Computed values

[MACE-MPA-0 (machine-learned potential)] Zn3PbTe4 in P-43m, No. 215: lowest zone-center optical phonon frequency (negative if imaginary) = 14.67 cm^-1
[PET-OMat-S (machine-learned potential)] BaRh3Zn2 in P6/mmm, No. 191, -3.6% biaxial strain in the (0001) plane, other dimensions held: E_strain = 38.86 meV atom⁻¹, average of the two in-plane principal stresses (tension taken as positive) = -10.15 GPa
[PET-OMat-S (machine-learned potential)] BaNiBi2 in Cmcm, No. 63: lowest zone-center optical phonon frequency (negative if imaginary) = 20.77 cm^-1
[DFT (LDA)] Co6PtGe4 in P3m1, No. 156, +3% biaxial strain in the (0001) plane, other dimensions held: DOS within ~0.4 eV of EF = 1.222 states/eV per atom, spin polarization P close to the Fermi level = -34.99 %, maximum site-projected spin moment = 1.363 Bohr magnetons
[PET-OMat-S (machine-learned potential)] CrNiF6 in R-3, No. 148, -1% biaxial strain in the (0001) plane: atomic volume = 12.5 Å³/atom
[hybrid DFT (HSE06)] CrFeRhGe in F-43m, No. 216: theoretical E_gap = 0.00 eV
[hybrid DFT (HSE06)] K2TaBr6 in Fm-3m, No. 225 (remark: doubtful: the cells may be in different spin or electronic states, so their differences needn't come from the stated change): DOS within ~0.2 eV of EF = 0.913 states/eV per atom
[AM05] RuPdSb in F-43m, No. 216: DOS within ~0.2 eV of EF = 0.549 states/eV per atom, Fermi velocity averaged over the Fermi surface = 5.440 10⁵ m/s
[PBEsol+SOC] ilmenite NiTiO3 in R-3, at 4 GPa: magnetic moment per atom = 0.40 μB/atom; vs measured: NiTiO3 (R-3) at ambient pressure: saturation moment per atom = 0.446 μB (in a saturating field, 1.5 K, pulsed-field magnetisation)
[hybrid DFT (HSE06)] Sr2Ni6Sn in C2/m, No. 12, +1% uniaxial strain along [100], other dimensions held: DOS within ~0.2 eV of EF = 0.299 states/eV per atom, E_strain = 0.620 meV atom⁻¹, uniaxial normal stress (compression negative) = 1.113 GPa
[DFT (r2SCAN)] Cd7MgS7Se in R3m, No. 160: atomic volume = 25.5 Å³/atom
[DFT-PBEsol] Zn4P2BrCl in I-4, No. 82: formation energy from the elements = -0.48 eV per atom